Cs2CeBr6 (P-3m1) was studied in r2SCAN meta-GGA, where its mean atomic volume equals 38.3 A^3/atom.
Within DFT (PBEsol), Ni₄PtPdB₂ (#6) is found to have a mean atomic volume of 10.2 A^3/atom.
Experimentally, HfRh3 (Pm-3m) has a volume of 14.96 Å³/atom (diffraction). HfRh3 (Pm-3m) was studied in DFT (PBEsol), where its mean atomic volume equals 14.8 A^3/atom.
ordered Bi₂S₂.₅Se₀.₅ (#12) was studied in PET-OMat-S+D3(BJ) (machine-learned potential), where its mean atomic volume equals 27.5 A^3/atom.
Mg2AgGaS4 (Fmm2) was studied in DFT (PBEsol), where its mean atomic volume equals 21.7 A^3/atom.
Within PET-OMat-S (machine-learned potential), InBaP (#62) is found to have a mean atomic volume of 31.1 A^3/atom.
CdBa₂AsP (#46) was studied in DFT (PBEsol), where its mean atomic volume equals 30.8 A^3/atom.
Experimentally, LaSi (Pnma) has a volume of 25.16 Å³/atom (diffraction). Within DFT-LDA, LaSi (Cmcm) is found to have a mean atomic volume of 24.2 A^3/atom.
Within MS-B86bl, Rh₅IrV₂ (#38) is found to have a mean atomic volume of 13.4 A^3/atom.
Ru₂Te₃ (#148) was studied in BEEF-vdW, where its mean atomic volume equals 23.4 A^3/atom.
FePdNi2B2 (Fmm2) was studied in DFT (PBEsol), where its mean atomic volume equals 9.4 A^3/atom.
scheelite LuLiF₄ was studied in r²SCAN+SOC, where its mean atomic volume equals 11.4 A^3/atom.
NiPt₅ (#65) was studied in DFT (PBEsol), where its mean atomic volume equals 14.3 A^3/atom.
Within DFT (PBEsol), BiAlO3 (Pnma) is found to have a mean atomic volume of 10.8 A^3/atom.
Zn2STe (I-42d) was studied in r2SCAN meta-GGA, where its mean atomic volume equals 23.5 A^3/atom.
Within r2SCAN meta-GGA, Ni₄GdSi (#65) is found to have a mean atomic volume of 13.4 A^3/atom.
MnV₂Br₆ (#12) was studied in rVV10 (remark: not the ground state), where its mean atomic volume equals 26.2 A^3/atom.
Within DFT (PBEsol), PdNiCo₁₀Mn₈ (#139) is found to have a mean atomic volume of 11.2 A^3/atom.
Within PET-OMAD-S (machine-learned potential), Ta2W3 (P4/mmm) is found to have a mean atomic volume of 16.4 A^3/atom.
In experiments on YCuMo2O8 (Pbca), the volume is 14.91 Å³/atom (diffraction). YCuMo2O8 (P-1) was studied in DFT (PBEsol), where its mean atomic volume equals 12.5 A^3/atom.
AgMo₅ (#10) was studied in DFT (PBEsol), where its mean atomic volume equals 15.5 A^3/atom.
Within r²SCAN+rVV10, Ca₃N₂ (#12) is found to have a mean atomic volume of 16.9 A^3/atom.
Al₂In₃N₂P₃ (#44) was studied in PET-OMAD-S (machine-learned potential), where its mean atomic volume equals 18.9 A^3/atom.
YLiS₂ (#141) was studied in PET-OMAD-S (machine-learned potential), where its mean atomic volume equals 19.8 A^3/atom.